Computed values

| formula | space group | measured | theory | result |
|---|---|---|---|---|
| orthorhombic GaNdO3 | - | bulk modulus = 177 GPa (GdFeO3-type perovskite, isothermal, from high-pressure compression) | r2SCAN | bulk modulus 187 GPa |
| AlFe2O4 spinel | - | - | r2SCAN | formation energy -2.14 eV per atom |
| (113) Co6GeSi surface | No. 123 | - | r2SCAN | surface energy 2.06 J/m² |
| (211) L12 Pt3Sc surface | No. 221 | - | r2SCAN | surface energy 2.22 J/m² |
| beta-HgS | F-43m | HgS (F-43m): optical gap = 0.54 eV (film, absorption edge from transmission and reflection) | HSE06+D3 | computed band gap 0.43 eV |
| Ta2CaO6 | No. 200 | - | HSE06 | formation energy -3.04 eV per atom |
| Bi2Ti4O11 | C2/c | - | a search for surface states (r2SCAN) | computed reach of empty surface states into the gap 0.00 eV; computed reach of filled surface states into the gap 0.10 eV; computed part of the gap that surface states fill 0.10 eV |
| (11-22) ZnIrTi surface | No. 194 | - | r2SCAN | work function 4.20 eV |